Compound	Symmetry	Case	observed	Theory	Remark	Result
Y₃ScPt₄	P4/mmm	-	-	DFT-PBEsol	-	incompressibility 129 GPa
Cs2SI4	I4/mmm	-	-	HISS	-	average volume per atom 51.9 Å³ per atom
Ac₂O₃	P3̄m1	4 GPa	-	DFT-HSE06	-	calculated lowest direct bandgap 5.309 eV
ZnWO4	P2/c	-2% uniaxial strain along [010]	unstrained ZnWO4 (P2/c): volume 11.03 Å³/atom (diffraction)	DFT-r2SCAN	-	average volume per atom 10.9 Å³ per atom
B4P3Sb	P3m1	+0.5% uniaxial strain along [1-100]	-	DFT-r2SCAN	-	E_strained − E_unstrained 0.349 meV/atom; applied uniaxial stress (σ > 0 for tension) 1.692 GPa
PtN2	Pa-3	-	-	MACE-MPA-0 (machine-learned potential)	-	average volume per atom 9.8 Å³ per atom
Ag4Mg2InGa	P4/mmm	-	-	DFT-r2SCAN	-	average volume per atom 17.9 Å³ per atom
half-Heusler HfPtGe	-	+1.2% strain applied along the [001] axis	-	DFT (LDA)	-	average volume per atom 18.6 Å³ per atom
IrCoCu₂Al₄	Cmm2	-	-	DFT-r2SCAN	-	mean density of states in a window of roughly ±0.2 eV centred on EF 0.086 states/eV per atom
ZrZnAl₂	P4/mmm	-	-	DFT-PBEsol	-	frequency of the lowest Γ-point optical mode (negative values denote imaginary frequencies) 137.1 cm^-1
LiZn₂GaAl	I4̄m2	-	-	PET-MAD-S 1.6 (machine-learned potential)	doubtful: the cell is unstable against strain in DFT	G_Hill 26.28 GPa; E_VRH 68.99 GPa; C11 75.20 GPa; C12 59.83 GPa; C13 35.27 GPa; C33 149.3 GPa
TiCuZn	P6₃/mmc	-	-	TM	-	enthalpy of formation -0.14 eV atom⁻¹
Ge7Si	Cm	+6.75% shear strain between [100] and [010]	-	MACE-MPA-0 (machine-learned potential)	-	E_strained − E_unstrained 11.11 meV/atom; shear stress component 2.242 GPa
Mg₃Y₆Cu₂Ni	Cmmm	-	-	MACE-MPA-0 (machine-learned potential)	-	vt (polycrystal) 2.317 km/s; Debye temperature from elastic constants 266.8 K
Cs₂NaRhCl₆	Fm3̄m	-	-	WC	-	calculated lowest direct bandgap 1.216 eV
Sc₂ZrN₂	R3̄m	-	-	r²SCAN+D3(BJ)	-	unit cell dimension a 3.222 Å; c 23.79 Å; density ρ 4.872 g/cm^3; nearest-neighbor distance averaged over all atoms 2.217 Å